First-principles data

| Crystal | Space group | Case | measured | Theory | Remark | Result |
|---|---|---|---|---|---|---|
| monoclinic AlB7N8 | #8 | +1% biaxial strain in the (001) plane | - | DFT-PBE | - | average volume per atom 6.6 Å^3/atom |
| orthorhombic Cu6AlPb | #25 | - | - | PET-OMAD-S (machine-learned potential) | - | lowest zone-center optical phonon frequency (negative if imaginary) 81.85 cm^-1 |
| tetragonal Pb2HfNbO6 | #123 | - | - | SevenNet-0 (machine-learned potential) | - | average volume per atom 14.2 Å^3/atom |
| rhombohedral PdNiGe4 | #166 | - | - | PET-OMat-S (machine-learned potential) | - | E_f -0.18 eV per atom |
| hexagonal MnNBr | #187 | at 2 GPa | - | DFT (LDA) | not the ground state | magnetic moment per atom 1.33 Bohr magnetons per atom |
| trigonal CoPtCu | #156 | - | - | DFT-PBEsol | not the ground state | average volume per atom 12.6 Å^3/atom |
| orthorhombic NaPF4 | #63 | on the lattice of NaBF4 | - | DFT-PBEsol | - | me* 1.38 m₀ |
| orthorhombic ZnIn2S2Se2 | #35 | - | - | DFT (LDA) | - | E_f -0.63 eV per atom |
| SnBiSbTe4 | - | two-dimensional crystal | - | DFT-PBEsol | - | ionisation energy 5.08 eV |
| Mo2SeTe3 | Imm2 | +2% biaxial strain in the (010) plane | - | rev-vdW-DF2 | - | a-axis length 3.555 angstrom; b-axis lattice constant 27.70 angstrom; unit-cell parameter c 6.146 angstrom; density 7.176 g/cm³; ⟨dNN⟩ 2.687 angstrom; shortest Te nearest-neighbour distance 2.735 angstrom |
| orthorhombic SnHfSi2O8 | #47 | - | - | WC | doubtful: it includes the strain energy of another functional's geometry | E_f -2.41 eV per atom |
| rhombohedral LiInF4 | #166 | - | LiInF4 (Pbcn): volume = 11.54 Å³/atom (diffraction) | PET-MAD-S 1.6+D3(BJ) (machine-learned potential) | - | average volume per atom 11.4 Å^3/atom |
| monoclinic CuInSn | #8 | - | - | DFT-PBEsol | - | E_f 0.08 eV per atom |
| rhombohedral B2NAs | #160 | - | - | DFT-PBE | - | average DOS within approximately ±0.2 eV of the Fermi level 0.030 states/eV per atom |
| MgZn4O5 | Cm | -1.2% biaxial strain in the (100) plane | - | rigid-ion Morse (force field) | - | average volume per atom 11.6 Å^3/atom |
| orthorhombic HfVO4 | #26 | +0.5% uniaxial strain along [001] | - | DFT (LDA) | - | average volume per atom 16.8 Å^3/atom |
| orthorhombic Sn2GeSiO8 | #35 | -1.2% biaxial strain in the (010) plane | - | DFT-PBE | - | me* 0.24 m₀ |
| tetragonal SnCuO2 | #99 | - | - | PBE+D3(BJ) | - | average DOS within approximately ±0.2 eV of the Fermi level 0.379 states/eV per atom; mean carrier speed at the Fermi energy 3.597 10⁵ m/s |
| trigonal WMoN2 | #156 | P3m1 order with 6% unlike pairs | - | rev-vdW-DF2 | - | average DOS within approximately ±0.4 eV of the Fermi level 0.382 states/eV per atom; ΔE relative to the P3m1 ordered structure (12% unlike pairs) 2.781 meV per atom |
| willemite-II Si3N4 | #220 | at 15 GPa | Si3N4 (amorphous) at ambient pressure: band gap = 5.0 eV (298 K) | DFT-r2SCAN | - | computed electronic band gap 4.83 eV |
| monoclinic Ga2PAs | #8 | - | - | DFT-PBEsol | - | average volume per atom 21.3 Å^3/atom |
| tetragonal Zr3Si5C8 | #81 | +1.5% biaxial strain in the (100) plane, other dimensions held | - | DFT (LDA) | - | ⟨dNN⟩ 1.958 angstrom; shortest C nearest-neighbour distance 1.903 angstrom; longest C bond length in the first coordination shell 2.166 angstrom |
| monoclinic CoAl | #8 | - | CoAl (ξ): formation enthalpy = -110 kJ/mol | SevenNet-0 (machine-learned potential) | - | E_f -0.47 eV per atom |
| YNiC2 | Amm2 | - | - | DFT-PBE | - | E_f -0.41 eV per atom |